* AlN(10-10), thickness t = 8.1 Å: HSE06@PBE calculated energy gap 3.77 eV; vs observed: bulk AlN (adamantine, P63mc): band gap 6.2 eV (300 K)
* SnPtTe$_4$, (110)-oriented film, approx. thickness: 11 Å, orientation: {100} (parent cubic basis), substitution: Zr for outermost Pt: HSE calculated energy gap 0.43 eV
* WMoS4 [Cm]: LDA calculated energy gap 0.71 eV; vs observed: WMoS4 (alloy, P63/mmc): band gap 1.4 eV (photoluminescence at ambient conditions)
* HgCdSeTe(11-20) [#160], thickness t = 9.1 Å: HSE calculated energy gap 1.64 eV
* CsCl-type RbBr(110) [#221], thickness t = 11.5 Å: HSE calculated energy gap 4.73 eV; vs observed: bulk RbBr (NaCl structure, Fm-3m): band gap 7.2 eV
* CdHg$_3$I$_2$Br$_6$ [#25]: HSE06@PBE calculated energy gap 2.17 eV
* Mg$_3$ZnSe$_3$Te [#1]: HSE06@PBE calculated energy gap 2.71 eV
* PtPdCo$_2$Si$_2$Ge$_2$ [#6]: LDA calculated energy gap 0.00 eV
* ilmenite-type NaNbO3 [R-3], (10-11) surface, 13.4 Å film: r²SCAN calculated energy gap 4.26 eV; vs observed: bulk NaNbO3 (perovskite, Pbcm): band gap 3.3 eV
* LaYAl$_4$ [#119]: LDA calculated energy gap 0.00 eV
* zincblende AlP [#216]: GLLB-SC calculated energy gap 2.83 eV; vs observed: band gap 2.45 eV (300 K, indirect)
* Cd$_2$TeSe [#115]: PBEsol0 calculated energy gap 1.83 eV